Simulation summary

rev-vdW-DF2 predicts that a sheet of SnGeSSe (Pmc21) (1 layer) has a formation energy from the elements of -0.26 eV/atom. DFT (PBE) predicts that TaMoSe3Te (P3m1) (remark: doubtful: it includes the strain energy of another functional's geometry) has a formation energy from the elements of -0.59 eV/atom. PET-OMat-S (machine-learned potential) gives GaSn (P6_3/mmc) a formation energy from the elements of 0.05 eV/atom. PET-MAD-S 1.6+D3(BJ) (machine-learned potential) gives In6P4SbAs (Cm) a formation energy from the elements of -0.32 eV/atom. r2SCAN+D3(BJ) predicts that cubic Rb3Bi (Fm-3m) (remark: doubtful: it includes the strain energy of another functional's geometry) has a formation energy from the elements of -0.49 eV/atom. DFT (PBE) gives B2 RuZr (remark: doubtful: it includes the strain energy of another functional's geometry) a formation energy from the elements of -0.63 eV/atom. When it is measured, the formation enthalpy is -137 kJ/mol (calorimetry). DFT (LDA) predicts that OsSb2 (Pnnm) has a formation energy from the elements of 0.09 eV/atom. Measurements on it find a formation enthalpy of -22.2 kJ/mol, or -0.0767 eV/atom (powder, high-temperature direct synthesis calorimetry). PET-OMat-S (machine-learned potential) predicts that a nanosheet of In3AlGa2Se3Te3 has a formation energy from the elements of -0.41 eV/atom. PET-MAD-S 1.6+D3(BJ) (machine-learned potential) predicts that a nanosheet of Sb4SSe2Te3 (Cm) (thickness 1 layer) has a formation energy from the elements of -0.17 eV/atom. LAK predicts that SnPbSi2Ge4 (Fmm2) (remark: doubtful: it includes the strain energy of another functional's geometry) has a formation energy from the elements of 0.20 eV/atom. DFT (PBE) predicts that Sr2F3Cl (R3m) has a formation energy from the elements of -3.53 eV/atom. DFT (PBEsol) gives Ta6CN2 (P312) a formation energy from the elements of -0.94 eV/atom.